First-principles data

Calculations on CoNiRu2Si8 (P4mm) with MACE-MPA-0 (machine-learned potential) yield an energy of formation of -0.38 eV per atom. Calculations on Zr2AlN (P63/mmc) with PET-MAD-S 1.6 (machine-learned potential) yield a volume of 16.4 Å³ per atom. With r²SCAN, we obtain for BiCs2CuF6 (Fm-3m) a mean electron mass of 0.87 electron masses. Experiment gives MnAl2O4 (Fd-3m) a formation enthalpy of -2104.6 kJ/mol (298 K). With r²SCAN, we obtain for MnAl2O4 spinel (Fd-3m) (remark: doubtful: it includes the strain energy of another functional's geometry) an energy of formation of -2.99 eV per atom. Calculations on La2Sc2Si3 (P-6m2) (at p = 1.5 GPa) with rSCAN yield a density of states within about 0.2 eV of the Fermi level of 1.197 states/eV per atom. Calculations on Ag3Cu3Sn2 (Pmm2) with LDA yield a density of states within about 0.2 eV of the Fermi level of 0.265 states/eV per atom. With WC, we obtain for FeNbSb (F-43m) a lowest optical phonon at the zone centre (negative if imaginary) of 210.8 cm⁻¹. With r²SCAN, we obtain for O2PbTeTi (I4mm) (at p = 5 GPa) a density of states within about 0.2 eV of the Fermi level of 0.261 states/eV per atom. With MEAM (force field), we obtain for CoFeMn2 (Pmm2) a lowest optical phonon at the zone centre (negative if imaginary) of 111.6 cm⁻¹. With LDA, we obtain for Ga5N6Sc (P3m1) (remark: doubtful: it includes the strain energy of another functional's geometry) an energy of formation of -0.88 eV per atom. Calculations on AlCd3 (P4/mmm) (using the Ga3Al cell parameters) with LDA yield a lowest optical phonon at the zone centre (negative if imaginary) of 63.95 cm⁻¹. With r²SCAN, we obtain for ScVMo2 (P2/m) a lowest optical phonon at the zone centre (negative if imaginary) of 114.2 cm⁻¹. With PET-OMAD-S (machine-learned potential), we obtain for HfSiW (Ima2) a lowest optical phonon at the zone centre (negative if imaginary) of 87.48 cm⁻¹. Calculations on ScGa3Al2N6 (P3m1) with LDA yield a hole mass (harmonic mean over directions) of 0.808 m_e. As measured, unstrained AsMgNa (P4/nmm) has a volume of 23.18 Å³/atom (diffraction). Calculations on AsMgNa (P4/nmm) (-2.25% equibiaxial strain in (001)) with r2SCAN+rVV10 yield a volume of 21.8 Å³ per atom. With GGA-PBEsol, we obtain for Li4O6TaY (C2) (+2.4% uniaxial strain parallel to [100]) a longest distance from O to its first shell of neighbours of 2.492 Å and a mean transverse strain of -0.443 %.